Calculated properties

Compound	Symmetry	System	Theory	Remark	Result	observed
monoclinic SnSiO4	#4	-	r2SCAN+rVV10	-	enthalpy of formation -2.45 eV atom⁻¹	-
Pd5Ag2Si3	Pmc21	-	r2SCAN	-	average volume per atom 14.8 Å³ per atom	-
monoclinic HfPtTeSe6	#6	-	r2SCAN+rVV10	-	enthalpy of formation -0.65 eV atom⁻¹	-
orthorhombic AlW2B2	#65	(111) surface plane	PBEsol	-	γ_surf 2.68 J/m2	-
Ba4TiTa3O12	P4/mmm	-	r2SCAN	-	calculated energy band gap 0.00 eV	-
orthorhombic Au2FeZr5	#63	-	r2SCAN	-	maximum local magnetic moment 2.29 μB; magnetization 0.00 T; Fermi-level spin polarization magnitude 0.00 %; energy change from FM to the most stable non-FM ordering -6 meV per magnetic atom	-
orthorhombic FeAgRbF6	#62	-	r2SCAN+U	-	theoretical density 4.15 g/cc; formation energy with respect to competing phases 26 meV per atom	-
monoclinic Nb3Li2O3	#12	-	r2SCAN	-	magnetic moment per atom 0.00 Bohr magnetons per atom	-
Zn2Sn2As3P	P-3m1	-	r2SCAN+rVV10	-	calculated energy band gap 0.00 eV	-
CsCl-type OsHf	-	-	r2SCAN	-	average volume per atom 17.1 Å³ per atom	volume 16.99 Å³/atom (diffraction)
KFeO2	I-42d	-	HSE06	-	calculated min. direct gap 4.74 eV; theoretical density 3.31 g/cc; formation energy with respect to competing phases -76 meV per atom	-
hexagonal AuPtLa	#189	-	r2SCAN	-	bulk modulus K 106 GPa	-
orthorhombic alumina (Al2O3)	#36	-	r2SCAN	-	average volume per atom 13.1 Å³ per atom	Al2O3 (R-3c): volume 8.47 Å³/atom (diffraction)
orthorhombic NbSbSe4	#36	-	r2SCAN+rVV10	-	magnetic moment per atom 0.00 Bohr magnetons per atom	-
monoclinic WV2O7	#14	-	r2SCAN+U+rVV10	-	theoretical density 6.29 g/cc; formation energy with respect to competing phases 32 meV per atom	WV2O7 (monoclinic, C2): density 5.41 g/cm³ (directly measured, not X-ray)
monoclinic Co6O7	#12	-	r2SCAN+U+rVV10	-	enthalpy of formation -1.12 eV atom⁻¹	-
monoclinic Cu5Se3	#4	-	r2SCAN+rVV10	the magnetic order is undecided	maximum local magnetic moment 0.11 μB; magnetization 0.05 T; Fermi-level spin polarization magnitude 14 %; energy change from FM to the most stable non-FM ordering 1 meV per magnetic atom	-
monoclinic Ni3EuSm4C	#12	-	r2SCAN	-	theoretical density 7.64 g/cc; formation energy with respect to competing phases 33 meV per atom; DOS at the Fermi level 0.75 per eV per atom	-
hexagonal Mo4VN6	#182	-	r2SCAN	-	average volume per atom 10.4 Å³ per atom	-
tetragonal Ag4O5Se	#82	-	DD-r2SCANH with spin-orbit coupling	-	calculated energy band gap 1.64 eV	-
trigonal Al11Ni12Si	#143	-	r2SCAN	-	theoretical density 5.99 g/cc; formation energy with respect to competing phases 13 meV per atom; cohesive energy of the solid 4.82 eV atom⁻¹; DOS at the Fermi level 0.12 per eV per atom	-
cubic Hg3B2H8Te2	#199	-	HSE06 with spin-orbit coupling	-	offset of the lowest direct bandgap above the fundamental bandgap (HSE06 hybrid functional with spin–orbit interaction) 0.00 eV; HSE06 energy gap without minus with spin-orbit interaction 0.21 eV	-
CrNi3	I4/mmm	-	r2SCAN	-	maximum local magnetic moment 2.40 μB; magnetization 0.10 T; Fermi-level spin polarization magnitude 24 %; energy change from FM to the most stable non-FM ordering -72 meV per magnetic atom	-
monoclinic Au5SbS4	#9	-	r2SCAN+rVV10	-	enthalpy of formation -0.09 eV atom⁻¹	-
tetragonal Sm2La2Ca7O9	#139	-	r2SCAN	4f moments left out	magnetic moment per atom 0.06 Bohr magnetons per atom	-
orthorhombic RuPdYO5	#58	-	r2SCAN	-	maximum local magnetic moment 1.24 μB; magnetization 0.00 T; energy change from FM to the most stable non-FM ordering -147 meV per magnetic atom	-
wurtzite beryllium telluride	#186	-	r2SCAN	-	bulk modulus K 59 GPa	BeTe (F-43m): bulk modulus 66.8 GPa
orthorhombic Ni13Mn3Er4B4	#38	-	r2SCAN	-	average volume per atom 12.4 Å³ per atom	-
rhombohedral In2Sc3N5	#160	-	r2SCAN	-	average volume per atom 13.1 Å³ per atom	-
tetragonal Pd5MgP4	#140	-	r2SCAN+rVV10	-	theoretical density 7.34 g/cc; formation energy with respect to competing phases 49 meV per atom; cohesive energy of the solid 4.35 eV atom⁻¹; DOS at the Fermi level 0.25 per eV per atom	-
orthorhombic Mn4La2GeSiC2	#38	j: 0.73, double counting: fixed, bands: r2scan, kelvin: 600	r2SCAN+DMFT at 600 K with J = 0.73 eV and a fixed double counting, paramagnetic	-	DMFT bandgap Eg in the PM phase 0.0 eV; largest persistent on-site moment along one axis in the paramagnetic DMFT solution 1.75 μB	-
tetragonal FeCuKO2F2	#129	-	r2SCAN+U	-	enthalpy of formation -1.90 eV atom⁻¹	-